According to hybrid DFT (HSE06), Ti5Ni4CuGaGe4 in R3m has a computed band gap of 0.7 eV.
According to hybrid DFT (HSE06), Pd3RuO8 in R-3m, #166 has a computed least direct gap of 1.49 eV.
According to HSEsol, Cs2SnI2Cl4 in I4/mmm has a computed least direct gap of 2.38 eV, a computed band gap with spin-orbit coupling of 2.13 eV, a density of 4.08 g/cm³ and an energy above competing phases of 18 meV/atom.
At the r2SCANh level, ZnGeAsP in Cc, #9 shows a net moment of 0.0 μB per atom.
At the r2SCAN+rVV10 level, the (210) surface plane of KHTe in Pbca, #61 shows a surface energy of 0.2 J/m².
According to r2SCAN+rVV10, LiAsSe2 in Pm, #6 has an energy of formation of -0.6 eV per atom.
At the PBEsol, from the Fermi surface level, W6Mo4Tc3Al in P4/mmm, #123 shows a mean plasma frequency of 4.03 eV.
According to DFT (r2SCAN), NaCa2Lu2AsS4 in C2/m has a bulk modulus of 63 GPa.
At the DFT (r2SCAN) level, BeGaAsTe in P3m1, #156 shows an electronic permittivity by r2SCAN of 8.94.
According to r2SCAN+rVV10, In4As3P in Pmm2, #25 has a shear modulus of 30 GPa and a Young's modulus of 77 GPa.
According to hybrid DFT (HSE06), K2MoO2F4 in Cm has a computed band gap of 5.2 eV.
According to DFT (PBEsol), YFe3IrAs12 in R-3 has a shear modulus of 95 GPa and a Young's modulus of 232 GPa.
At the r2SCAN+rVV10 level, half-Heusler HfRhBi shows an energy of formation of -0.7 eV per atom.
At the DFT (r2SCAN) level, the (0001) surface plane of YNb3O6 in P6322, #182 (remark: may be polar) shows a surface energy of 2.1 J/m².
According to G0W0 from r2SCAN (with r2SCAN's spin-orbit coupling added), Li2Cd3GeTe3Se2S in Cm, #8 has a computed least direct gap by G0W0 with spin-orbit coupling of 1.92 eV and a computed excess of the least direct gap over the band gap by G0W0 with spin-orbit coupling of 0.00 eV.
At the DFT (r2SCAN) level, GaP3N6 in P-1, #2 shows a density of 3.81 g/cm³, an energy above competing phases of -21 meV/atom and a cohesive energy of 4.67 eV/atom.
At the DFT (r2SCAN) level, Co2BC in Amm2, #38 shows an energy of formation of 0.2 eV per atom.
According to DFT (r2SCAN), AlTaO4 in I41md (temperature: 300) has a lattice thermal conductivity along c at 300 K by the Boltzmann equation in r2SCAN of 10.67 W/(m K). Experiment gives AlTaO4 (C2/m) a thermal conductivity of 3.9 W/(m K) (polycrystal, 94.5% dense, 298 K, laser flash with DSC heat capacity).
According to r2SCAN+rVV10, the (100) surface plane of (C2H6)(CH4)(HCl)2(PBrF2) in P1, #1 (remark: perhaps lowered by a distortion) has a surface energy of 0.1 J/m².
At the DFT (r2SCAN) level, the (01-12) surface of CoCu in P-3m1 shows a work function of 5.0 eV.
According to r2SCAN+U, Cu2MoO4 in I-42d, #122 has an energy of formation of -1.3 eV per atom.
At the r2SCAN+U level, Fe5O6 in P-1, #2 shows a magnetisation of 0.00 T and a lead of parallel spins over the best other order of -93 meV per magnetic atom.
At the DFT (r2SCAN) level, the (100) surface plane of La13Bi11O24Se12 in Amm2, #38 shows a surface energy of 0.9 J/m².
At the DFT (r2SCAN) level, the (101) surface plane of ZnAl2SnSb4 in I-42m, #121 shows a surface energy of 0.7 J/m².
At the hybrid DFT (HSE06) level, MgZn2N2 in C2/m, #12 shows a volume of 13 Å³ per atom.
According to DFT (r2SCAN), Ti2ZnAl3 in Cmmm, #65 (spin-orbit: if heavy) has a phonon-limited resistivity at 300 K along the best direction in r2SCAN, with any correction for spin-orbit coupling of 10.36 μΩ cm, a ratio of the highest to the lowest resistivity by direction in r2SCAN, with any correction for spin-orbit coupling of 1.89, a phonon-limited resistivity at 77 K by Ziman's formula of 1.21 μΩ cm, a rise of the phonon-limited resistivity with temperature at 300 K in r2SCAN, with any correction for spin-orbit coupling of 0.407 % per K, a Drude lifetime of the electrons at 300 K in r2SCAN, with any correction for spin-orbit coupling of 19.1 fs and a plasma energy in r2SCAN, with any correction for spin-orbit coupling of 4.18 eV.
According to strained cells' stresses (r2SCAN+rVV10), KCu2VTe4 in Ama2 (temperature: 600, bands: hse06, carriers: holes, doping: 19) has a longitudinal modulus, as AMSET was given it of 38 GPa.
According to r2SCAN+U, CoMn2O3 in P42/mmc, #131 has a density of 3.82 g/cm³ and an energy above competing phases of 118 meV/atom.
At the DFT (r2SCAN) level, Fe4Pd3Pt in P4/mmm shows a volume of 14 Å³ per atom.
According to DFT (r2SCAN), NaIn4Se5 in I4/m has a logarithmic mean energy of the phonons that couple in r2SCAN of 9.4 meV, a London penetration depth without defects in r2SCAN of 69 nm, a coherence length without defects in r2SCAN of 68 nm, a spread of the superconducting gap over the Fermi surface in r2SCAN of 23 % and a product of λ and the phonons' mean square energy in r2SCAN of 113 meV².
According to HSEsol, TlMnIBr2 in Pnma, #62 has a computed band gap of 2.9 eV.
According to DFT (r2SCAN), Co2TaGa in Fm-3m, #225 has a net moment of 0.5 μB per atom.